First-principles data

PBE gives In2Ga2SeTe3 in Fmm2 a volume of 30.3 Å³ per atom.

PET-OMat-S (machine-learned potential) gives GeSiC in Imm2, orthorhombic a volume of 14.5 Å³ per atom.

PBE predicts that CSi3O8 in Cmmm, orthorhombic has a volume of 7.8 Å³ per atom.

PET-OMat-S (machine-learned potential) gives In3PAs2 in P3m1, trigonal ([0001] axis strained uniaxially by +2%) a volume of 28.9 Å³ per atom.

As measured, NaBr (Fm-3m) has a volume of 26.65 Å³/atom (305 K, diffraction). PET-OMAD-S (machine-learned potential) gives rock-salt NaBr in Fm-3m a volume of 26.1 Å³ per atom.

PET-OMat-S (machine-learned potential) predicts that Zn2Hg2S3Se in P3m1, trigonal has a volume of 24.3 Å³ per atom.

MACE-MPA-0 (machine-learned potential) gives VTiHf2N4 in P2/m, monoclinic (biaxially strained by -0.8% in the (001) plane) a volume of 10.4 Å³ per atom.

r2SCAN predicts that YLuO3 in P3m1 (+1.6% uniaxial strain along [0001]) has a volume of 13.2 Å³ per atom.

WC gives ordered Ge0.75Sn0.25 in Fm-3m, cubic a volume of 20.9 Å³ per atom.

LDA predicts that Al2NbTi3C2 in P-6m2, hexagonal has a volume of 13.5 Å³ per atom.

r2SCAN gives AuPt in Pm-3m, cubic a volume of 16.4 Å³ per atom.

WC predicts that RuTeSe in Pmn21, orthorhombic has a volume of 20.3 Å³ per atom.

MACE-MPA-0 (machine-learned potential) predicts that Bi5Sb3 in R3m, rhombohedral (P = 3 GPa) has a volume of 32.2 Å³ per atom.

PBE predicts that MnCoPdNi in Pmm2 has a volume of 12.8 Å³ per atom.

MACE-MPA-0 (machine-learned potential) gives Ni2Cu3Al3 in P-6m2 a volume of 13.2 Å³ per atom.

PBEsol gives Nb2CaSrO6 in P4/mmm, tetragonal a volume of 12.8 Å³ per atom.

SevenNet-0 (machine-learned potential) gives TiNiAl2 in I4/mmm a volume of 14.2 Å³ per atom.

PBEsol gives PrLaCl6 in P-6, hexagonal (biaxially strained by +0.8% in the (0001) plane) a volume of 25.5 Å³ per atom.

PET-OMAD-S (machine-learned potential) predicts that MgLa6Al in P4/mmm (+3% uniaxial strain along [001]) has a volume of 30.8 Å³ per atom.

LDA predicts that CdI2-type HfSe2 (biaxially strained by -1.5% in the (0001) plane) has a volume of 22.8 Å³ per atom.

PET-OMAD-S (machine-learned potential) predicts that Nb2AsP in Cm (+2% uniaxial strain along [100]) has a volume of 16.5 Å³ per atom.

SevenNet-l3i5 (machine-learned potential) predicts that Nb5C2N3 in R-3m, rhombohedral has a volume of 11.2 Å³ per atom.

Experimentally, CuLi2P (P-3m1) has a volume of 13.68 Å³/atom (diffraction). PBE predicts that CuLi2P in Fm-3m, cubic has a volume of 12.7 Å³ per atom.

PBE+D3(BJ) predicts that Ta2Hf3Se8Te2 in P3m1, trigonal (P = 1 GPa) has a volume of 23.1 Å³ per atom.